Mg2PbGeAs4 (I-4) by r2SCAN meta-GGA => lattice parameter along the a axis 6.047 Å, cell length c 11.76 Å, ρ 4.850 g/cm3, avg. NN distance rNN 2.519 Å
ordered MgS₀.₂Se₀.₈ (Immm, No. 71), pressure: 4 GPa by r2SCAN meta-GGA => lattice parameter along the a axis 3.759 Å, unit-cell parameter b 5.320 Å, cell length c 18.81 Å, ρ 4.145 g/cm3, avg. NN distance rNN 2.635 Å, shortest S–neighbor distance in the first coordination shell 2.587 Å
CdAl₄P₄Se (R3m, No. 160) by r2SCAN meta-GGA => lattice parameter along the a axis 3.923 Å, cell length c 49.15 Å, ρ 3.219 g/cm3, avg. NN distance rNN 2.396 Å
VFeRhPt (Pmmm, No. 47) by r2SCAN meta-GGA (remark: doubtful) => lattice parameter along the a axis 3.693 Å, unit-cell parameter b 3.814 Å, cell length c 3.882 Å, ρ 12.29 g/cm3, avg. NN distance rNN 2.655 Å, shortest Rh–neighbor distance in the first coordination shell 2.655 Å
Mg₃N₂ (P6₃/mmc, No. 194) by r2SCAN meta-GGA => lattice parameter along the a axis 3.454 Å, cell length c 12.06 Å, ρ 2.689 g/cm3, avg. NN distance rNN 2.064 Å [measured: Mg3N2 (Ia-3): density = 2.7 g/cm³]
ordered Hf₀.₇₅Ti₀.₂₅RhAs (P4̄3m, No. 215) by HSE06 hybrid DFT => lattice parameter along the a axis 5.983 Å, ρ 10.04 g/cm3, avg. NN distance rNN 2.572 Å
Ga2Al4N3As3 (Cm), +0.8% uniaxial strain along [100] by DFT (PBEsol) => lattice parameter along the a axis 13.43 Å, unit-cell parameter b 3.532 Å, cell length c 8.431 Å, ρ 4.428 g/cm3, avg. NN distance rNN 2.091 Å, shortest N–neighbor distance in the first coordination shell 1.873 Å
ilmenite CdSnO3 (R-3), -0.75% uniaxial strain along [11-20] by r2SCAN meta-GGA => lattice parameter along the a axis 5.479 Å, cell length c 15.06 Å, ρ 7.142 g/cm3, avg. NN distance rNN 2.084 Å, shortest Sn–neighbor distance in the first coordination shell 2.046 Å, maximum first-shell Sn–neighbour separation r_max 2.115 Å [measured: unstrained CdSnO3 (R-3): a = 5.453, c = 14.96 Å; unstrained CdSnO3 (perovskite type, Pnma): density = 7.615 g/cm³ (X-ray cell volume)]
NiSn₄ (I4/mmm, No. 139) by r2SCAN meta-GGA => lattice parameter along the a axis 4.386 Å, cell length c 12.30 Å, ρ 7.487 g/cm3, avg. NN distance rNN 2.700 Å, shortest Sn–neighbor distance in the first coordination shell 2.700 Å, maximum first-shell Sn–neighbour separation r_max 3.150 Å
HfRuRhGa (F4̄3m, No. 216) by r2SCAN meta-GGA => lattice parameter along the a axis 6.233 Å, ρ 12.40 g/cm3, avg. NN distance rNN 2.699 Å, shortest Rh–neighbor distance in the first coordination shell 2.699 Å, maximum first-shell Rh–neighbour separation r_max 2.699 Å
ordered Sc₀.₂₅In₀.₅Al₀.₂₅N (R3m, No. 160) by DFT (PBEsol) => lattice parameter along the a axis 3.159 Å, cell length c 30.88 Å, ρ 6.675 g/cm3, avg. NN distance rNN 2.208 Å
SnHgS₂ (P3m1, No. 156), uniaxial strain ∥ [112̄0]: +1% by HSE06 hybrid DFT => lattice parameter along the a axis 3.658 Å, ρ 5.191 g/cm3, avg. NN distance rNN 2.831 Å, shortest Sn–neighbor distance in the first coordination shell 2.556 Å, maximum first-shell Sn–neighbour separation r_max 2.572 Å, average lateral strain -0.236 %